DFT results

SnGeS2Se2 (space group Pm) by revPBE+D3(BJ) (remark: doubtful) => directionally averaged hole effective mass (harmonic mean) 0.567 mₑ
Cu2InAlO4 (space group C2/m) by LDA (remark: doubtful) => directionally averaged hole effective mass (harmonic mean) 1.976 mₑ
Ge1 Mg1 O6 Si1 Zn1 (space group #146) by PBE (remark: doubtful) => directionally averaged hole effective mass (harmonic mean) 2.670 mₑ
Sn3S2Se4 (space group C2/m), sheet, 1 layer by r2SCAN+D3(BJ) => directionally averaged hole effective mass (harmonic mean) 0.404 mₑ
3R-tungsten disulphide (space group #160) by PBE+rVV10L => directionally averaged hole effective mass (harmonic mean) 0.672 mₑ [expt.: WS2 (single layer, P63/mmc): hole mass 0.4 m_e (monolayer, film, 110 K, ARPES)]
Sn4SSe2Te (space group Pm) by LDA => directionally averaged hole effective mass (harmonic mean) 0.239 mₑ
La1 Na1 O1 Se1 (space group #160) by RPBE (remark: doubtful) => directionally averaged hole effective mass (harmonic mean) 0.752 mₑ
Bi4 Cl4 S1 Se3 (space group #6) by PBE+D3(BJ) => directionally averaged hole effective mass (harmonic mean) 2.722 mₑ
Ge6 Pb2 S3 Se5, 2D sheet by r2SCAN => directionally averaged hole effective mass (harmonic mean) 0.483 mₑ
Li1 Na1 Nb1 O6 Ta1 (space group #5) by PBEsol => directionally averaged hole effective mass (harmonic mean) 1.874 mₑ
WMoSeTe3 (space group P21/m) by rev-vdW-DF2 => directionally averaged hole effective mass (harmonic mean) 1.723 mₑ
Sr3ZrHf2O9 (space group Cmmm) by PBEsol (remark: doubtful) => directionally averaged hole effective mass (harmonic mean) 1.218 mₑ
Mg1 Se8 Y4 Zn1 (space group #216) by r2SCAN => directionally averaged hole effective mass (harmonic mean) 0.476 mₑ
Ga1 In3 S1 Se3 (space group #8), 2D sheet, layer number N = 1 by r2SCAN+D3(BJ) (remark: doubtful) => directionally averaged hole effective mass (harmonic mean) 6.253 mₑ
Cu2 Ga1 In1 O16 W4 (space group #5) by PBEsol => directionally averaged hole effective mass (harmonic mean) 1.722 mₑ, mixing enthalpy with respect to C2/c CuInW2O8 and C2/c CuGaW2O8 6.965 meV/atom
alpha-quartz germanium oxide by MS2 (remark: doubtful) => directionally averaged hole effective mass (harmonic mean) 4.817 mₑ
Ge2 O8 Sn1 Zr1 (space group #21) by WC => directionally averaged hole effective mass (harmonic mean) 3.364 mₑ
Ca4 O8 Pb1 Sn1 (space group #10) by PBE (remark: doubtful) => directionally averaged hole effective mass (harmonic mean) 2.504 mₑ
Ge1 Mg4 O12 Si2 Sn1 (space group #1) by PBEsol => directionally averaged hole effective mass (harmonic mean) 4.180 mₑ
HfSnMoS6, sheet by revPBE (remark: doubtful: the gap is so narrow that the bands may be inverted) => directionally averaged hole effective mass (harmonic mean) 0.333 mₑ
Ge2 O8 Si1 Sn1 (space group #5) by PBE => directionally averaged hole effective mass (harmonic mean) 3.066 mₑ
Mo3 S5 Se3 W1 (space group #6) by LAK => directionally averaged hole effective mass (harmonic mean) 0.821 mₑ
2H-tin(IV) sulfide by LDA => directionally averaged hole effective mass (harmonic mean) 0.645 mₑ
Ba2ScGaO4F2 (space group I4/mmm) by LDA (remark: doubtful) => directionally averaged hole effective mass (harmonic mean) 1.103 mₑ